Calculated properties

OFR2 gives the barium aluminum bismuth oxide Ba2AlBiO6 in Fm-3m a formation enthalpy of -2.34 eV per atom. DFT-LDA gives MgHg2SSe2 in Cmc21 (remark: doubtful: it includes the strain energy of another functional's geometry) a formation enthalpy of -0.60 eV per atom. HSE06 hybrid DFT predicts that the magnesium zirconium hafnium nitride Mg2ZrHfN4 in P2/m has a computed min. direct gap of 2.114 eV. DFT (PBEsol) predicts that PdNi2B in Cmcm (-0.5% biaxial strain in the (001) plane) has an average volume per atom of 10.1 Å³/atom. DFT (PBEsol) gives intermetallic Hf2Sn in I4/mmm (+1.5% biaxial strain in the (001) plane) an average volume per atom of 21.5 Å³/atom. AM05 predicts that Ca3ZnO in Pm-3m (+1% biaxial strain in the (110) plane) has an average volume per atom of 22.0 Å³/atom. optB88-vdW gives intermetallic UPb in P4/mmm a mean density of states in a window of roughly ±0.2 eV centred on EF of 2.461 states/eV per atom, a Fermi velocity averaged over the Fermi surface of 1.936 10⁵ m/s, a spin polarisation in the vicinity of the Fermi level of 58.06 % and a maximum site-projected spin moment of 2.767 Bohr magnetons. rVV10 gives Al7As4Sb3 in R3 an average volume per atom of 26.5 Å³/atom. r2SCAN meta-GGA predicts that Pb3Cd2Se2Te3 in Immm has an average volume per atom of 30.2 Å³/atom. EAM (force field) predicts that intermetallic Ni3Fe in Pmmn has an average volume per atom of 11.2 Å³/atom. In experiments on Ni3Fe (Pm-3m), the volume is 11.14 Å³/atom (diffraction). r2SCAN+D3(BJ) gives La3Ru2Ge3 in C2/m (+2% biaxial strain in the (010) plane) a mean density of states in a window of roughly ±0.2 eV centred on EF of 0.474 states/eV per atom, a total energy per atom referenced to zero strain of 7.785 meV/atom and an average of the two in-plane principal stresses (tension taken as positive) of 2.566 GPa. DFT (PBEsol) predicts that ZrTa3Pt2Ge4 in P1 (P1 order with 44% unlike pairs) has an average volume per atom of 16.5 Å³/atom. HSE06 hybrid DFT predicts that the manganese palladium phosphide MnPdP in P-62m (spins 120° order) has a mean density of states in a window of roughly ±0.2 eV centred on EF of 0.305 states/eV per atom and a maximum site-projected spin moment of 3.908 Bohr magnetons. r2SCAN+rVV10 gives the iron aluminum gallium silicide Fe6AlGaSi4 in P6/mmm a mean density of states in a window of roughly ±0.4 eV centred on EF of 0.431 states/eV per atom, a spin polarisation in the vicinity of the Fermi level of -32.13 % and a maximum site-projected spin moment of 1.846 Bohr magnetons. HSE06 hybrid DFT gives Zn3Cd3S5Se in P1 a computed min. direct gap of 2.526 eV. r2SCAN meta-GGA predicts that intermetallic RuNi2Pt2Pd in P4/mmm (-1% biaxial strain in the (001) plane) has a mean density of states in a window of roughly ±0.2 eV centred on EF of 1.286 states/eV per atom, a spin polarisation in the vicinity of the Fermi level of -45.53 % and a maximum site-projected spin moment of 0.830 Bohr magnetons. BEEF-vdW gives Fe4Co6NiPd5 in P-1 (remark: doubtful: it includes the strain energy of another functional's geometry) a formation enthalpy of 0.11 eV per atom. DFT (PBEsol) predicts that Sr2AgAuBi2 in P-4m2 has an average volume per atom of 29.4 Å³/atom. MACE-MPA-0 (machine-learned potential) gives the uranium iridium carbide U2IrC2 in I4/mmm a formation enthalpy of -0.38 eV per atom. r2SCAN meta-GGA predicts that the chromium tantalum zirconium boride CrTa4ZrB6 in P2/m has an incompressibility of 238 GPa. GFN1-xTB (tight binding) predicts that C in R-3m (-1% uniaxial strain along [0001]) has a total energy per atom referenced to zero strain of 0.072 meV/atom and a uniaxial stress (tension positive) of -0.293 GPa. B3LYP predicts that the lithium scandium nickel silicide LiScNiSi in F-43m has an average volume per atom of 13.4 Å³/atom. OFR2 predicts that the lead tin mercury sulfide Pb3SnHgS5 in R3m has a mh* (harmonic average over directions) of 0.407 mₑ. r2SCAN meta-GGA gives Hg5ZnS4TeSe in Pm (at 0.5 GPa) a cell length a of 5.999 angstrom, a length of lattice vector b of 4.197 angstrom, a cell length c of 12.73 angstrom, a theoretical density of 7.270 g cm⁻³, a mean nearest-neighbour (NN) spacing of 2.529 angstrom and a minimum first-shell coordination distance d_min of Se of 2.434 angstrom.